First-principles data

| crystal | symmetry | system | experiment | theory | remark | result |
|---|---|---|---|---|---|---|
| MnPtTe2 | Pmma | - | - | DFT (r2SCAN) | doubtful: it relaxed to a cell whose proportions differ from the given one's by over 8% | volume 22.8 Å³/atom |
| CdHgMn2S4 | P3m1 | on the lattice of CdHgZn2S4 | - | optB88-vdW | doubtful: so small a gap may close between the k-points | calculated band gap 0.07 eV |
| B2 ZnCu | - | - | volume = 12.77 Å³/atom (diffraction) | DFT-PBEsol | - | volume 12.3 Å³/atom |
| SnIn₂Te₄ | I4̄m2 | - | - | LAK | - | density of states within about 0.2 eV of the Fermi level 0.340 states/eV per atom |
| Nb3SnSe2S6 | - | sheet, +3% biaxial strain in its plane | - | DFT-PBEsol | - | mean distance to the nearest neighbour 2.508 Å; height between the outermost atoms 3.204 Å; shortest distance from Nb to its first shell of neighbours 2.461 Å; longest distance from Nb to its first shell of neighbours 2.651 Å |
| CuGeSb₂S₅ | P3m1 | (0001) biaxial strain, ε = +1% | - | DFT (r2SCAN) | - | density of states within about 0.2 eV of the Fermi level 0.472 states/eV per atom |
| CO2 | Pna21 | - | - | DFT-PBE | - | energy of formation -0.88 eV/atom |
| chalcopyrite CuGaTe2 | I-42d | - | longitudinal speed of sound = 3.98 km/s (roughly, by ultrasonic pulses), transverse speed of sound = 2.115 km/s (polycrystal, ultrasonic pulse-echo), Debye temperature = 226.2 K (extrapolated to 0 K) | PET-MAD-S 1.6 (machine-learned potential) | - | elastic constant C44 33.45 GPa; Poisson's ratio (Hill average) 0.297; longitudinal speed of sound in a polycrystal 3.774 km/s; transverse speed of sound in a polycrystal 2.029 km/s; elastic Debye temperature 223.6 K |
| In2HfZrSi2 | P-3m1 | - | - | DFT (r2SCAN) | - | density of states within about 0.2 eV of the Fermi level 0.674 states/eV per atom |
| Mn₂AuZn | P4/mmm | - | - | LDA (VWN) | not the ground state | density of states within about 0.2 eV of the Fermi level 0.725 states/eV per atom; mean Fermi velocity 3.757 10⁵ m/s; spin polarisation near the Fermi level -47.73 %; largest spin moment on one atom 3.535 μB |
| Li₃FeCo₂O₆ | C2/m | - | - | PBE+U | - | net moment 0.42 μB/atom |
| La₃CoBr₃ | Pm3̄m | - | - | DFT-PBEsol | doubtful: it includes the strain energy of another functional's geometry | energy of formation -1.18 eV/atom |
| InGaO₃ II | - | under 3 GPa | - | DFT-PBEsol | - | hole mass (harmonic mean over directions) 1.574 m_e |
| Li₂ClF | P4/mmm | uniaxial [100] strain of +3%, laterally clamped | - | PBE+D3(BJ) | doubtful | lowest optical phonon at the zone centre (negative if imaginary) -224.7 cm⁻¹ |
| rock-salt CaS | Fm-3m | +2% uniaxial strain along [001], other dimensions held | - | DFT-PBE | - | energy relative to the unstrained cell 3.116 meV/atom; uniaxial stress, positive in tension 2.176 GPa |
| In2GeSiO7 | Cm | +1.5% biaxial strain in the (100) plane | - | MACE-MPA-0 (machine-learned potential) | - | energy relative to the unstrained cell 3.418 meV/atom; mean in-plane stress, positive in tension 2.780 GPa |
| PbGa₄Te₇ | P3̄m1 | (0001) biaxial strain, ε = -4.5% | - | PBE+D3 | - | density of states within about 0.4 eV of the Fermi level 0.426 states/eV per atom |
| Na₂Ga₂Se₃Te | P3m1 | - | - | DFT (LDA) | - | energy of formation -0.22 eV/atom |
| KTlTe | Pnma | - | - | PET-MAD-S 1.6 (machine-learned potential) | without LO-TO splitting | top optical phonon 132 cm-1 |
| SnGe2Se2Te | P-3m1 | - | - | SevenNet-l3i5 (machine-learned potential) | - | elastic constant C44 45.60 GPa; Poisson's ratio (Hill average) 0.258; longitudinal speed of sound in a polycrystal 3.924 km/s; transverse speed of sound in a polycrystal 2.243 km/s; elastic Debye temperature 250.5 K |
| HgZn₃Te₄ | Amm2 | -2% uniaxial deformation along [010] | - | DFT-PBEsol | - | mean electron mass 0.05 m_e |
| LuTaO₄ | P2/c | +1.5% uniaxial deformation along [100] | LuTaO4 (M'-type fergusonite, P2/a, P2/c): a = 5.237, b = 5.424, c = 5.058 Å (ceramic, P2/a setting, powder XRD, on the paper's own axes); unstrained LuTaO4 (phase not stated): density = 9.75 g/cm³ | DFT-PBE | doubtful: this method may have relaxed the cell to another structure than the given one | lattice constant a 5.081 Å; lattice constant b 5.702 Å; lattice constant c 5.223 Å; density 9.233 g/cm³; mean distance to the nearest neighbour 1.986 Å; shortest distance from O to its first shell of neighbours 1.903 Å |
| Y₂SiGeO₇ | Cm | - | - | DFT-PBEsol | - | mean electron mass 0.47 m_e |
| AlB2-type TiB2 | P6/mmm | at 12 GPa | TiB2 (P6/mmm) at ambient pressure: a = 3.03, c = 3.23 Å, density = 4.5 g/cm³ (whisker) | DFT-PBEsol | - | lattice constant a 2.981 Å; lattice constant c 3.130 Å; density 4.789 g/cm³; mean distance to the nearest neighbour 1.923 Å; shortest distance from B to its first shell of neighbours 1.721 Å; longest distance from B to its first shell of neighbours 1.721 Å |
| TiPtIr2Si4 | Pm | +1.5% uniaxial strain along [001] | - | DFT-PBEsol | - | longest distance from Ir to its first shell of neighbours 3.079 Å; mean transverse strain -0.585 % |
| CdS | P63mc | on the lattice of CdSe | unstrained CdS (wurtzite, P63mc): electron mass = 0.205 m_e (single crystal, exciton magneto-absorption) | DFT (r2SCAN) | - | mean electron mass 0.14 m_e |
| NbMoS₄ | - | ultrathin sheet | - | PW91 | - | density of states within about 0.2 eV of the Fermi level 0.485 states/eV per atom |
| ZrTiV₂Si₄ | Pmm2 | - | - | DFT (r2SCAN) | - | energy of formation -0.42 eV/atom |
| Ca₄GeBr₄ | P4̄3m | - | - | PBE+D3(BJ) | - | calculated band gap 0.43 eV |
| Hf4S7Se | R3m | - | - | RPBE | doubtful: it includes the strain energy of another functional's geometry | energy of formation -1.45 eV/atom |
| B2 LuCd | - | - | - | DFT-PBEsol | - | volume 23.6 Å³/atom |
| Ag2PdSn | F-43m | - | - | optB88-vdW | - | density of states within about 0.2 eV of the Fermi level 0.327 states/eV per atom; mean Fermi velocity 10.13 10⁵ m/s |